Computed values

We ran DFT-PBEsol on the (001) surface of Mg3Ru2 in P4132 (3.4 Å film) and found that its work function φ is 3.9 eV.
When an orthorhombic Nb<sub>2</sub>AsP(010) slab in Imm2, orthorhombic (film 5.1 angstroms in thickness) is calculated with optB88-vdW, the work function φ is 4.6 eV.
When a MnP-type nickel monosilicide(100) slab in Pnma, orthorhombic (film 5.1 angstroms in thickness) is calculated with WC, the work function φ is 4.8 eV. In experiments on NiSi (Pnma), the work function is 4.82 eV.
We ran DFT-r2SCAN on an orthorhombic CuNiCo(110) slab in Imm2, orthorhombic (film 10.1 angstroms in thickness) and found that its work function φ is 4.9 eV.
We ran DFT-PBE on a film with its surfaces parallel to the (100) planes of Ni<sub>2</sub>GeSi (around 9 Å in thickness) and found that its work function φ is 4.5 eV.
We ran DFT-PBEsol on the (11-20) face of rhombohedral FePd (iron palladium) in R-3m, rhombohedral (film 8.0 angstroms in thickness) and found that its work function φ is 4.6 eV.
We ran DFT-PBE on a monoclinic NiCoGeSi(100) slab in P2<sub>1</sub>, monoclinic (film 13.7 angstroms in thickness) and found that its work function φ is 4.6 eV.
We ran PW91 on an orthorhombic NiZrSi<sub>2</sub>(010) slab in Pmn2<sub>1</sub>, orthorhombic (film 17.2 angstroms in thickness) and found that its work function φ is 3.3 eV.
We ran DFT-r2SCAN on the (10-10) surface of YAuSn in P63mc (12.2 Å film) and found that its work function φ is 4.6 eV.
When an α-iron(111) slab (film 4.9 angstroms in thickness) is calculated with PW91, the work function φ is 3.5 eV. Measurements on it find a work function of 4.81 eV ((111) face).
When a tetragonal RhIr<sub>3</sub>(100) slab in I4/mmm, tetragonal (film 7.6 angstroms in thickness) is calculated with DFT-PBE, the work function φ is 5.5 eV.
We ran DFT-PBEsol on a hexagonal AlZr<sub>2</sub>N(10-10) slab in P6<sub>3</sub>/mmc, hexagonal (film 8.4 angstroms in thickness) and found that its work function φ is 3.9 eV.
When the (11-20) surface of WC-type MoN in P-6m2 (5.7 Å film) is calculated with DFT-r2SCAN, the work function φ is 4.4 eV. When MoN (phase not stated) is measured, the work function is 5.33 eV (capacitor top electrode material).
We ran DFT-PBEsol on a hexagonal Fe<sub>2</sub>AsI(11-20) slab in P-6m2, hexagonal (film 3.7 angstroms in thickness) and found that its work function φ is 4.3 eV.
When a trigonal PtSTe(11-20) slab in P3m1, trigonal (film 5.8 angstroms in thickness) is calculated with DFT-PBE, the work function φ is 5.2 eV.
When a tetragonal Al<sub>2</sub>Ga(001) slab in I4/mmm, tetragonal (film 11.7 angstroms in thickness) is calculated with PBE+D2, the work function φ is 4.3 eV.
When a trigonal tellurium(0001) slab (film 4.0 angstroms in thickness) is calculated with DFT-PBE, the work function φ is 4.1 eV. Experiment gives Te (P3121) a work function of 4.8 eV (approximate value).
When a (10-10) film of Ti (about 11 Å thick, with Al for the outermost Ti) is calculated with DFT-PBE, the work function φ is 4.4 eV.
When a L11 CuNi(10-10) slab (film 5.1 angstroms in thickness) is calculated with DFT-PBE, the work function φ is 4.7 eV.
We ran DFT-PBE on the (001) face of cubic MnSe (manganese(II) selenide) in Fm-3m, cubic (film 5.2 angstroms in thickness) (remark: not the ground state) and found that its work function φ is 4.4 eV.
We ran DFT-PBE on an orthorhombic CrTi<sub>2</sub>Si<sub>6</sub>(001) slab in C222, orthorhombic (film 19.3 angstroms in thickness) (remark: doubtful) and found that its work function φ is 3.6 eV.
We ran r2SCAN+rVV10 on the (111) face of cubic Ru<sub>2</sub>P (diruthenium phosphide) in Fm-3m, cubic (film 9.5 angstroms in thickness) and found that its work function φ is 4.9 eV.
When a (100)-oriented surface of Cr2 N2 Nb1 W1 in P4/nmm, No. 129 (6.0 Å film) is calculated with DFT-PBE (remark: doubtful), the work function φ is 4.2 eV.
We ran DFT-PBEsol on a freestanding sheet of orthorhombic Nb<sub>2</sub>S<sub>3</sub>Te in Pmn2<sub>1</sub>, orthorhombic (1 monolayer) (remark: doubtful) and found that its work function φ is 5.8 eV.
When the (001) face of orthorhombic NiS<sub>2</sub> (nickel disulfide) in Pnma, orthorhombic (film 8.3 angstroms in thickness) is calculated with DFT-PBE, the work function φ is 5.1 eV.
When an orthorhombic Ga<sub>3</sub>AsBi<sub>2</sub>(010) slab in Imm2, orthorhombic (film 19.4 angstroms in thickness) is calculated with PBE+D4, the work function φ is 4.1 eV.
When a freestanding sheet of W<sub>3</sub>NbTeS<sub>3</sub>Se<sub>4</sub> is calculated with DFT (LDA) (remark: doubtful), the work function φ is 5.7 eV.
When the (110) surface of CsCl-type RuSi in Pm-3m (4.1 Å film) is calculated with DFT (LDA), the work function φ is 5.1 eV.
When a freestanding sheet of monoclinic TiZrAs<sub>2</sub>Br<sub>2</sub> in P2/m, monoclinic (1 monolayer) is calculated with PBE+D3(BJ), the work function φ is 4.9 eV.
When the (11-20) surface of AgCrTe2 in R3m (8.2 Å film) is calculated with DFT-PBE, the work function φ is 4.8 eV.
We ran DFT (LDA) on the (100) surface of TiMo in Cmmm (6.3 Å film) and found that its work function φ is 3.9 eV.
We ran WC on a trigonal NiTeSe(11-20) slab in P3m1, trigonal (film 9.3 angstroms in thickness) and found that its work function φ is 4.8 eV.